Calculations on BaBi2Nb2O9 in Cmc21 with DFT (r2SCAN) yield an average volume per atom of 14.4 Å³ per atom.

With r2SCAN+rVV10, we obtain for FeSi2 in Cmce an average volume per atom of 12.1 Å³ per atom. In experiments on FeSi2 (Cmce), the volume is 12.54 Å³/atom (diffraction).

With DFT (r2SCAN), we obtain for ThNiAl in P-62m an average volume per atom of 19.3 Å³ per atom.

With DFT (r2SCAN), we obtain for Ba2 O3 Pt1 in Immm, orthorhombic an average volume per atom of 17.6 Å³ per atom.

With DFT (r2SCAN), we obtain for dolomite-type SrSn(BO3)2 in R-3 an average volume per atom of 11.9 Å³ per atom. As measured, SrSn(BO3)2 (R-3) has a volume of 11.82 Å³/atom (diffraction).

Calculations on Ga1 Zn3 Zr2 in R-3m, rhombohedral with DFT (r2SCAN) yield an average volume per atom of 16.6 Å³ per atom.

Calculations on Al3 Ba1 Ni2 in Cmcm, orthorhombic with DFT (r2SCAN) yield an average volume per atom of 18.0 Å³ per atom.

With hybrid DFT (HSE06), we obtain for Cu2 Se2 Sn1 Te2 Zn1 in C2, monoclinic an average volume per atom of 26.1 Å³ per atom.

With r2SCANh, we obtain for Ga36 N35 P1 in P3m1, trigonal an average volume per atom of 11.5 Å³ per atom.

With DFT (r2SCAN), we obtain for Ir7 Ru1 in Fm-3m, cubic an average volume per atom of 14.1 Å³ per atom.

With r2SCAN+rVV10, we obtain for ordered Ta0.25Nb0.75Te2 in P-6m2, hexagonal an average volume per atom of 27.5 Å³ per atom.

With r2SCAN+rVV10, we obtain for Al2 Li3 Mg1 in P2_1/m, monoclinic an average volume per atom of 17.4 Å³ per atom.